Crystal, Space group, Case, experiment, Theory, Remark, Result
gamma-CuMoO4, P-1, "Cr substituting for Cu (site 2 of 3), 1 in 6", -, SOGGA11-X, doubtful, calculated widest gap near the Fermi level 2.105 eV; calculated gap between filled and empty levels 2.105 eV; net spin moment of the cell 5 μB; largest spin moment on one atom 2.844 μB
BiAsSe3, R3m, "Si substituting for As, 1 in 7", -, HSE06, "doubtful: the cells may differ in a second way, such as a distortion that only some of them made, so their differences needn't come from the stated change", calculated widest gap near the Fermi level 0.681 eV; calculated gap between filled and empty levels 0.681 eV
Cd3HgSe3Te, P3m1, "neutral cadmium vacancy (V_Cd) (site 2 of 3), 32-atom supercell", -, HSE06, -, calculated widest gap near the Fermi level 0.945 eV; calculated gap between filled and empty levels 0.000 eV
chalcopyrite zinc silicon arsenide, -, "silicon-site tellurium (Te_Si), 1-in-10 replacement", "undoped ZnSiAs2 (chalcopyrite, I-42d): band gap 1.7 eV (300 K, direct)", B3PW91, -, calculated widest gap near the Fermi level 1.219 eV; calculated gap between filled and empty levels 1.219 eV
LiCuIn2S4, I-4, -, -, HSE06, -, calculated widest gap near the Fermi level 1.998 eV; calculated gap between filled and empty levels 1.998 eV
BaO2 (barium peroxide), Cmce, -, -, HSE12s, -, calculated widest gap near the Fermi level 4.632 eV; calculated gap between filled and empty levels 4.632 eV
chalcopyrite cadmium silicon arsenide, -, "silicon-site selenium (Se_Si), 1-in-10 replacement", undoped CdSiAs2 (I-42d): band gap 1.55 eV, LDA, -, calculated widest gap near the Fermi level 0.560 eV; calculated gap between filled and empty levels 0.560 eV
KHBr2, I4/mcm, "bromine-site selenium (Se_Br), 1-in-16 replacement", -, HSE06, -, calculated widest gap near the Fermi level 3.379 eV; calculated gap between filled and empty levels 1.430 eV; net spin moment of the cell 1 μB
Cd3ZnS2Se2, Amm2, "neutral selenium vacancy (V_Se), 32-atom supercell", -, r2SCAN, -, calculated widest gap near the Fermi level 0.709 eV; calculated gap between filled and empty levels 0.000 eV
RbAcIn2Br6, R3, "indium-site magnesium (Mg_In) (site 1 of 2), 1-in-6 replacement", -, r2SCAN, -, calculated widest gap near the Fermi level 1.972 eV; calculated gap between filled and empty levels 0.878 eV
pyrite-type MgSe2, Pa-3, "selenium-site iodine (I_Se), 1-in-16 replacement", -, HSE06@PBE, -, calculated widest gap near the Fermi level 1.137 eV; calculated gap between filled and empty levels 1.137 eV; net spin moment of the cell 1 μB; largest spin moment on one atom 0.264 μB
GeS2O8, C2/m, -, -, HSE06+D3(BJ), -, calculated widest gap near the Fermi level 5.755 eV; calculated gap between filled and empty levels 5.755 eV
Pb8Se5Te3, C2/m, "Sb substituting for Te (site 1 of 2), 1 in 9", -, HSE06, -, calculated widest gap near the Fermi level 0.723 eV; calculated gap between filled and empty levels 0.000 eV
BaAu2O2, Fddd, -, -, r2SCAN0, -, calculated widest gap near the Fermi level 3.510 eV; calculated gap between filled and empty levels 3.510 eV
Cs2CaCl2I2, I4/mmm, -, -, HSE06, -, calculated widest gap near the Fermi level 5.380 eV; calculated gap between filled and empty levels 5.380 eV
BeCd4Te5, Imm2, -, -, GW (G₀W₀@r2SCAN), -, calculated widest gap near the Fermi level 1.822 eV; calculated gap between filled and empty levels 1.822 eV
Sr4P2ClBr, P2/m, "neutral phosphorus vacancy (V_P) (site 2 of 2), 32-atom supercell", -, r2SCAN+D3(BJ), -, calculated widest gap near the Fermi level 0.807 eV; calculated gap between filled and empty levels 0.000 eV
LaAlB2O6, R-3, "oxygen-site sulfur (S_O), 16.7% S doping", -, HSE06, -, calculated widest gap near the Fermi level 5.289 eV; calculated gap between filled and empty levels 5.289 eV
Ga3Al2As2Sb3, I-4m2, -, -, HSE06, -, calculated widest gap near the Fermi level 0.881 eV; calculated gap between filled and empty levels 0.881 eV
In2GaAl3Sb6, P-4m2, "neutral In vacancy, 24-atom cell", -, PBEsol, -, calculated widest gap near the Fermi level 0.242 eV; calculated gap between filled and empty levels 0.000 eV
Al4As3Sb, I-42m, "arsenic-site phosphorus (P_As) (site 1 of 2), 1-in-15 replacement", -, HSE06, -, calculated widest gap near the Fermi level 1.774 eV; calculated gap between filled and empty levels 1.774 eV
YScAs2O8, I-4m2, "neutral hydrogen at an interstitial site (H_i), 36-atom supercell", -, HSE06, -, calculated widest gap near the Fermi level 2.326 eV; calculated gap between filled and empty levels 1.991 eV; net spin moment of the cell 1 μB; largest spin moment on one atom 0.257 μB
Cd2Zn2SeTe3, C2, "tellurium-site iodine (I_Te) (site 1 of 2), 1-in-12 replacement", -, HSE06, -, calculated widest gap near the Fermi level 1.626 eV; calculated gap between filled and empty levels 0.000 eV
Ca5Ge3O11, P-1, -, -, AM05, -, calculated widest gap near the Fermi level 3.580 eV; calculated gap between filled and empty levels 3.580 eV